[GGA-PBE] LiAg2Al in Fm-3m: average volume per atom = 15.9 Å3/atom [measured: volume 15.74 Å³/atom (diffraction)]
[PET-OMat-S (machine-learned potential)] NaLaAsI in P4/mmm: formation energy per atom = -1.26 eV atom⁻¹
[PBE+D3(BJ)] WVAs2Cl2 in P-6m2, at 4 GPa: density of states N(E) averaged over approximately EF ± 0.2 eV = 0.594 states/eV per atom
[r²SCAN] rock-salt PbTe in Fm-3m: computed VBM–CBM gap = 1.09 eV [measured: band gap 0.31 eV (rock salt, 300 K)]
[GGA-PBE] NbMnP in Pnma, -2% [010] uniaxial strain: longest Mn–neighbour distance in the first coordination sphere = 2.950 Å, avg. transverse strain εT = 0.978 %
[GGA-PBE] RhCo in R-3m: net magnetic moment μ = 1.13 μ_B/atom
[PBE+D3] 2H-Au, under biaxial strain of -0.8% in the (11-20) plane: lowest Γ-point phonon frequency excluding acoustic modes (imaginary reported as negative) = 30.64 cm⁻¹
[GW (G0W0@PBE)] smithsonite (ZnCO3) in R-3c: computed direct band gap = 7.219 eV
[GGA-PBEsol] MnO2 in Pnnm, +3% [001] uniaxial strain: length of lattice vector a = 4.272 Å, lattice constant b = 4.397 Å, unit-cell edge length c = 2.917 Å, ρ = 5.269 g cm⁻³, mean distance to the closest neighbouring atom = 1.873 Å, minimum first-shell distance around O = 1.873 Å [measured: unstrained MnO2 (pyrolusite, P42/mnm): density 5.026 g/cm³ (given as specific gravity)]
[GW (G0W0@LDA)] InGaP2 in P3m1, under biaxial strain of +2.4% in the (0001) plane: computed direct band gap = 0.971 eV [measured: unstrained InGaP2 (alloy, F-43m): band gap 1.9 eV (295 K)]
[GGA-PBE] AgAlS2 in Pm (remark: doubtful: the average over energy may be far from the value at the Fermi level itself, and can even change the other way): density of states N(E) averaged over approximately EF ± 0.4 eV = 0.407 states/eV per atom
[r²SCAN] Sr2IrO4 in I4/mmm, external pressure of 3 GPa: average volume per atom = 13.7 Å3/atom [measured: Sr2IrO4 (I41/acd) at ambient pressure: volume 13.89 Å³/atom (diffraction)]
[CHGNet 0.3.0 (machine-learned potential)] YPtBi in F-43m (remark: without LO-TO splitting): highest optical phonon frequency at Γ = 107 cm⁻¹
[EAM (force field)] B2 CoFe in Pm-3m, +2% uniaxial strain along [111]: average volume per atom = 11.5 Å3/atom [measured: unstrained CoFe (Pm-3m): volume 11.66 Å³/atom (diffraction)]
[GGA-PBE] SnSeTe, ultrathin sheet: density of states N(E) averaged over approximately EF ± 0.2 eV = 0.716 states/eV per atom
[HSE] Hg6S5Se in P3m1, constrained to the Cd6S5Se lattice: computed VBM–CBM gap = 0.16 eV